Simulation summary

At the N12-SX level, BI3 (P63/m) (P = 2 GPa) shows a theoretical electronic band gap of 3.4 eV.
According to PET-OMat-S (machine-learned potential), GdScGa (I4/mmm) has a cell volume per atom of 25 Å³/atom.
According to GFN1-xTB (tight binding), Ge3Si2C (P3m1) ([0001] axis strained uniaxially by -1.5%) has a cell volume per atom of 20 Å³/atom.
According to PBEsol, PdGe4 (P3121) has a cell volume per atom of 18 Å³/atom.
According to r2SCAN+rVV10, Sn2MoS2Se4 (P3m1) has a near-Fermi-level density of states (DOS, window half-width ≈ 0.2 eV) of 0.269 states/eV per atom.
At the r2SCAN level, Ba2Pd6GaAs (R-3m) (-0.5% uniaxial strain along [0001]) shows a cell volume per atom of 22 Å³/atom.
At the BLYP level, Nb6Ga2C (I4/mmm) (remark: doubtful: it includes the strain energy of another functional's geometry) shows a ΔHf of -0.1 eV/atom.
According to HSE06+D3, WS2 (P-6m2) (P = 1.5 GPa) has a theoretical Eg (direct) of 2.456 eV and a mh* (harmonic average over directions) of 0.761 m_e. In experiments on WS2 (phase not stated) at ambient pressure, the smallest direct gap is 2.06 eV (77 K, A exciton transition energy, exciton binding not added). In experiments on WS2 (single layer, P63/mmc), the hole mass is 0.39 m_e (monolayer, film, 300 K, parabolic fit of ARPES bands).
At the PBEsol+DMFT level, KRuF2Cl2 (P4/mmm) shows a largest lasting magnetic moment of any d shell in the paramagnetic regime of 0.993 μ_B and a maximum instantaneous local moment of a d shell of 1.341 μ_B.
At the PET-OMat-S (machine-learned potential) level, ZrIn2Ga (I4/mmm) shows a bulk modulus B of 85 GPa.
At the MACE-MPA-0 (machine-learned potential) level, Zr3MoCN3 (P4/mmm) shows an elastic tensor component C44 of 116.7 GPa, a ν (Hill average) of 0.283, a longitudinal wave velocity of the polycrystalline aggregate of 8.035 km s⁻¹, a polycrystalline shear wave velocity of 4.420 km s⁻¹ and a Debye temperature (elastic) of 644.4 K.
According to PET-OMAD-S (machine-learned potential), Zr3Sn3Ta2N2 (Fmmm) (remark: without LO-TO splitting) has a top zone-centre optical mode of 633 cm^-1.